Simulation summary

At the r2SCAN+SOC level, B4 In1 Ta1 (space group Pmmm) shows a N(E$_{F}$) of 0.243 states/eV per atom.
At the r²SCAN level, Se4 Sn5 Te1 (space group C2/m) (at 0.5 GPa) shows a lattice parameter a of 14.22 Å, a unit-cell parameter b of 4.294 Å, a length of lattice vector c of 10.53 Å, a crystal density of 6.154 g/cm^3, an average nearest-neighbor distance ⟨d$_{NN}$⟩ of 2.978 Å and an average distance from the Sn site to its 6 nearest neighbors of 3.038 Å.
According to revTPSS, Cu3Au-type Ni$_{3}$Mn has a volume of 10.8 A^3/atom. In the lab, it shows a volume of 11.60 Å³/atom (diffraction).
At the PBE level, Al1 As3 Ga1 In1 (space group P3m1) (remark: doubtful: the gap is so narrow that the bands may be inverted) shows a hole conductivity effective mass (directional harmonic mean) of 0.069 m_e.
At the PBE level, C3 Nb2 Ta1 (space group I4/mmm) shows a formation energy of -0.63 eV/atom.
At the PBE level, fluorite CdF$_{2}$ (space group Fm$\bar{3}$m) (remark: without LO-TO splitting) shows a highest-frequency Γ mode without LO–TO splitting of 285 cm^-1. When it is measured, the highest zone-centre phonon is 315 cm⁻¹ (300 K, Raman scattering).
At the MACE-MPA-0 (machine-learned potential) level, B2 Ba1 S4 (space group Cc) (-1.2% biaxial strain in the (100) plane) shows a volume of 22.1 A^3/atom. Experimentally, unstrained B2 Ba1 S4 (Cc) has a volume of 20.99 Å³/atom (diffraction).
At the optB88-vdW level, Sc2AsPO8 (space group I-4m2) (+2% uniaxial strain along [100]) (remark: doubtful) shows a CBM effective mass of 0.86 m_e.